Calculated properties

## CaTi2O4-type MgAl2O4, Mg_i
HSE results
remark: further charges may be stable
trap level E_t − E_v (+1/+2): 5.93 eV
trap depth E_c − E_t (+1/+2): 1.19 eV

## SrCl2·2H2O (C2/c, #15), (100) slab, H termination above Cl
r²SCAN+rVV10 results
γ_surf: 0.31 J/m2

## CaGe(PO4)2 (C2/c, #15)
r²SCAN results
average volume per atom: 11.5 Å³ per atom
measured: volume 11.48 Å³/atom (293 K, diffraction)

## BaYAgTe3 (Cmcm, #63)
r²SCAN+rVV10 results
shortest Ag–Te distance: 2.78 Å
shortest Y–Te distance: 3.09 Å
shortest Ba–Te distance: 3.46 Å

## Sc2PdCu (P4/mmm, #123), (100) slab, half a plane of Sc termination above PdCu
r²SCAN results
out-of-plane displacement of outer scandium atoms (positive away from the slab centre): -0.20 Å

## Ho2O3 (Ia-3), (111) surface, ending in 3 O over 3 O and 3 O
r²SCAN results
out-of-plane displacement of outer oxygen atoms (positive away from the slab centre): -0.07 Å

## BaMgTe2 (Pnma, #62), Al_Mg, at the chemical potential limit most favorable to the defect
r²SCAN+rVV10 with HSE06 band edges results
defect formation energy of the +1 charge state for E_F at the valence band edge: -0.62 eV
defect formation energy of the -1 charge state for E_F at the valence band edge: 2.95 eV

## (InxLu1−x)2O3 (x = 0.625) (Ia-3, #206), random solid solution
r²SCAN results
energy of mixing: 22.2 meV/atom
regular-solution coefficient of the mixing energy: 0.236 eV per shared site
density ρ: 7.98 g/cm³
volume expansion relative to Vegard's rule: 0.3 %

## MgIn2SnAs4 (I-42m), V on Sn's site
r²SCAN+rVV10 with HSE06 band edges results
unpaired-spin count for q = +1: 0.00
unpaired-spin count for q = 0: 1
unpaired-spin count for q = -1: 2

## Cu2MgTiS4 (I-42m), Nb on Ti's site
r²SCAN with HSE06 band edges results
remark: further charges may be stable
unpaired-spin count for q = +1: 0.00
unpaired-spin count for q = 0: 1

## Ti0.75Zr0.25 (P63/mmc), random alloy
r²SCAN results
energy of mixing: 41.8 meV/atom
regular-solution coefficient of the mixing energy: 0.223 eV per shared site
density ρ: 5.17 g/cm³
volume expansion relative to Vegard's rule: 0.6 %

## SrMgP3O2N5 (P21/c, #14), (001) slab, P termination above 2 N, from the bulk band edges
r²SCAN results
electron affinity: 0.92 eV

## CuAlTeSe (I212121, #24), (011) slab, Te termination above Al, from the bulk band edges
r²SCAN results
electron affinity: 3.89 eV

## BaC2O4 (P-1, #2), (100) slab, Ba termination above 2 O, from the bulk band edges
r²SCAN results
electron affinity: 2.13 eV

## MgNbF6 (C2/m, #12), (021) slab, half a plane of F termination above half a plane of Mg, F, half a plane of F and Nb, from the bulk band edges
HSE results
electron affinity: 4.30 eV

## triclinic CaSi2O5, neutral V_Si, 2i site at (0.37, 0.3, 0.93), Si-rich conditions
r²SCAN results
energy of formation: 12.49 eV

## beta-SbO2 (C2/c), Sb vacancy, site 4e at 0 0.21 0.25, in the growth that favours it most
r²SCAN with HSE06 band edges results
formation energy for E_F in the middle of the band gap: 2.30 eV

## beta-Si3N4 (P63/m), interstitial Au, in the growth that favours it most
r²SCAN with HSE06 band edges results
defect formation energy of the +2 charge state for E_F at the valence band edge: 1.74 eV
defect formation energy of the +1 charge state for E_F at the valence band edge: 1.64 eV
defect formation energy of the 0 charge state for E_F at the valence band edge: 4.82 eV
defect formation energy of the -1 charge state for E_F at the valence band edge: 8.21 eV

## RbBe2P3O10 (C2/c), interstitial H
HSE results
trap level E_t − E_v (-1/+1): 4.17 eV
trap depth E_c − E_t (-1/+1): 3.43 eV

## Sr2PdO3 (Immm, #71), (001) slab, O termination above Sr, from the bulk band edges
r²SCAN results
E_vac − E_VBM: 2.93 eV

## hexagonal FeInO3, (10-11) slab, half a plane of In termination above 2 O
r²SCAN+U results
onset of empty surface states below the bulk CB edge: 0.55 eV
average surface stress (f_xx + f_yy)/2 (positive in tension): 1.0 N/m

## β-GeS2 (P21/c, #14), Ga_Ge, atomic position 4e: 0.17, 0.69, 0.78
r²SCAN+rVV10 with HSE06 band edges results
PL band width W(300 K) for electron capture by the 0 state: 0.42 eV

## CdPtGeO5 (C2/c, #15), Cd_Pt
DD-RSH-CAM results
remark: further charges may be stable
trap level E_t − E_v (-2/-1): 1.48 eV
trap depth E_c − E_t (-2/-1): 1.93 eV

## YZnGe (P63/mmc, #194), neutral V_Ge, germanium chemical potential at its upper limit
r²SCAN results
E_f (unrelaxed): 3.16 eV